Computed values

Task: estimate the HSE06 with spin-orbit coupling result for K₂S₄Se (C2/m).
Answer: theoretical band gap 2.25 eV

Task: estimate the HSE06 result for IO₃Rb (R3m).
Answer: theoretical band gap 4.26 eV
As measured, it has a band gap of 4.0 eV (powder).

Task: estimate the HSE06 result for O₃Rb₂Zr (Cmc2₁).
Answer: theoretical band gap 5.11 eV

Q: What does HSE06 give for As₂CdSi (P-42c)?
A: The theoretical band gap is 0.48 eV.
Measurements on As2CdSi (I-42d) find a band gap of 1.55 eV.

Q: What does HSE06 give for H₃I₃LuN (Pm)?
A: The theoretical band gap is 3.16 eV.

Q: What does PBE give for AcAu2 (P6/mmm)?
A: The theoretical band gap is 0.00 eV.

Q: What does HSE06 give for FHfLuO₃ (P2₁)?
A: The theoretical band gap is 5.82 eV.

Q: What does r²SCAN give for CaGeP₂S₆ (Pc)?
A: The theoretical band gap is 2.68 eV.

Q: What does DD-r2SCANH with spin-orbit coupling give for Cu₃NbSe₄ (I-42m)?
A: The theoretical band gap is 0.62 eV.
Experiment gives Cu3NbSe4 (P-43m) an optical gap of 2.17 eV (from a Tauc plot for direct transitions, at an unstated temperature, by diffuse reflectance, on a powder).

Task: estimate the r²SCAN result for ScSnY (Pnma).
Answer: theoretical band gap 0.00 eV

Q: What does G0W0 with spin-orbit coupling give for Se₃SiTl₂ (P-1)?
A: The theoretical band gap is 2.49 eV.
In experiments on Se3SiTl2 (phase not stated), the band gap is 2.1 eV.

Task: estimate the HSE06 result for ternary skutterudite Rh2Ge3Se3 (R-3).
Answer: theoretical band gap 0.97 eV

Task: estimate the HSE06 result for Ag₃KS₂ (Fd-3m).
Answer: theoretical band gap 2.34 eV

Task: estimate the HSE06 result for Al₂CuSbTe₂ (I-4m2).
Answer: theoretical band gap 1.46 eV

Q: What does r²SCAN give for NTlZr₂ MAX phase?
A: The theoretical band gap is 0.00 eV.

Q: What does DD-r2SCANH with spin-orbit coupling give for AuF₄K (I4/mcm)?
A: The theoretical band gap is 7.79 eV.

Task: estimate the PBEsol result for HgO₄S (Pmn2₁).
Answer: theoretical band gap 1.47 eV
When it is measured, the band gap is 4.13 eV (298 K, UV-Vis-NIR transmittance).

Q: What does HSE06 with spin-orbit coupling give for SnS (Ama2)?
A: The theoretical band gap is 0.69 eV.
When SnS (Pnma) is measured, the band gap is 1.06 eV (single crystal, 300 K, indirect, XPS and IPES).

Task: estimate the GW (G₀W₀@r2SCAN) result for Sr2CaMgSn2 (P-4m2) (start: r²SCAN).
Answer: theoretical band gap 0.73 eV

Q: What does r2SCAN+rVV10 give for BaFS₂Sb (Pmn2₁)?
A: The theoretical band gap is 0.88 eV.

Q: What does HSE06 give for H₆O₆P₃Sc (R-3)?
A: The theoretical band gap is 7.18 eV.

Q: What does HSE06 give for AsRbS₂ (Cc)?
A: The theoretical band gap is 2.76 eV.

Task: estimate the HSE06+D3 result for ClNbO₂ (P2₁/m).
Answer: theoretical band gap 3.97 eV

Q: What does HSE06 give for Ca₂GeSnTe₄ (Cm)?
A: The theoretical band gap is 1.09 eV.